DFT results

When ScAl2N3 (space group P3m1) (+3% uniaxial strain along [0001]) is calculated with PBE+D2, the theoretical E_g is 2.90 eV.

When aurous sulfide (space group Pn-3m, cubic) (ε_biax = +1% in the (001) plane) is calculated with GW (G₀W₀@PBE), the theoretical E_g is 2.42 eV.

When gallium(III) phosphide (ε_biax = -0.8% in the (001) plane) is calculated with DFT (r2SCAN), the theoretical E_g is 1.77 eV. In experiments on unstrained GaP (cubic, F-43m), the band gap is 2.26 eV (300 K).

When TaVN (tantalum vanadium nitride) (space group P3m1, trigonal) (in the unit cell of TaNbN) is calculated with DFT (r2SCAN), the theoretical E_g is 0.00 eV.

We ran DFT-PBEsol on Li3Sb (space group Fm-3m) and found that its theoretical E_g is 0.72 eV. Experiment gives Li3Sb (Fm-3m) a band gap of 1.25 eV (β).

When B2AsBi (space group P-4m2) (on the lattice of B2AsSb) is calculated with hybrid DFT (HSE06), the theoretical E_g is 0.88 eV.

When zinc-blende AlP (space group F-43m) (-1% biaxial strain in the (001) plane) is calculated with revPBE+D3, the theoretical E_g is 1.54 eV. In the lab, unstrained AlP (zincblende, F-43m) shows a band gap of 2.45 eV (298 K, indirect).

When rhombohedral Sb (space group R-3m) (-2% biaxial strain in the (10-10) plane) is calculated with DFT-PBEsol, the theoretical E_g is 0.00 eV. Experiment gives unstrained Sb (amorphous) a band gap of 0.1 eV.

We ran DFT-PBE on cadmium(II) oxide (space group Fm-3m, cubic) and found that its theoretical E_g is 0.00 eV. Experimentally, it has a band gap of 0.84 eV (100 K, thermoreflectance).

When AlBP2 (space group P-4m2) (+2% uniaxial strain along [100]) is calculated with PBE+D3, the theoretical E_g is 0.56 eV.

We ran PBE0@PBE on ordered Mg0.5Zn0.5S0.5Se0.5 (space group P3m1, trigonal) (ε_biax = -1.5% in the (0001) plane) and found that its theoretical E_g is 3.48 eV.

When zincblende cadmium(II) sulfide (space group F-43m, cubic) (+4.5% biaxial strain parallel to (001), zero out-of-plane strain) is calculated with HSE06@PBE, the theoretical E_g is 1.72 eV. In the lab, unstrained CdS (sphalerite, F-43m) shows a band gap of 2.42 eV (298 K).

We ran DFT (r2SCAN) on the Ni-Ga compound Ni2Ga3 (space group P-3m1, trigonal) (ε_biax = +2% in the (0001) plane) and found that its theoretical E_g is 0.00 eV.

We ran DFT (LDA) on the Mo-Ru compound MoRu5 (space group P-6m2, hexagonal) and found that its theoretical E_g is 0.00 eV.

When LiAlSi (space group F-43m) is calculated with rSCAN, the theoretical E_g is 0.31 eV.

When ordered In0.5Al0.5N (space group P3m1, trigonal) (+1.6% biaxial strain parallel to (0001), zero out-of-plane strain) is calculated with DFT (r2SCAN), the theoretical E_g is 1.35 eV. In experiments on In0.5Al0.5N (alloy, wurtzite, P63mc), the optical gap is 2.56 eV (film, sputtered on sapphire, degenerate n-type 10^20-10^21 cm-3, Burstein-Moss shifted).

We ran optB88-vdW on Pd2CuSb (space group P3m1) and found that its theoretical E_g is 0.00 eV.

We ran DFT (r2SCAN) on tetragonal BaFe2As2 (space group I4/mmm) and found that its theoretical E_g is 0.00 eV. When BaFe2As2 (phase not stated) is measured, the band gap is 0 eV (a metal, no gap).

We ran HSE06@PBE on indium(III) phosphide (+1.5% biaxial strain parallel to (111), zero out-of-plane strain) and found that its theoretical E_g is 1.10 eV. In experiments on unstrained InP (F-43m), the band gap is 1.35 eV (300 K).

We ran DFT (r2SCAN) on Hf4C3N (space group Pm-3m) and found that its theoretical E_g is 0.00 eV.

When the Al-Mo compound AlMo3 (space group P4/mmm, tetragonal) is calculated with DFT-PBE, the theoretical E_g is 0.00 eV. When AlMo3 (A15, Pm-3n) is measured, the band gap is 0 eV (a metal, no gap).

When zinc(II) selenide (space group P63/mmc, hexagonal) is calculated with WC, the theoretical E_g is 0.00 eV. Measurements on ZnSe (zincblende, F-43m) find a band gap of 2.7 eV (298 K).

When LiZnN (space group F-43m) (+1.5% biaxial strain in the (111) plane) is calculated with PBE0@PBE, the theoretical E_g is 2.37 eV. In experiments on unstrained LiZnN (F-43m), the band gap is 1.98 eV (photoacoustic spectroscopy).

When aluminium nitride is calculated with rSCAN, the theoretical E_g is 4.89 eV. Measurements on it find a band gap of 6.2 eV (2H, 300 K).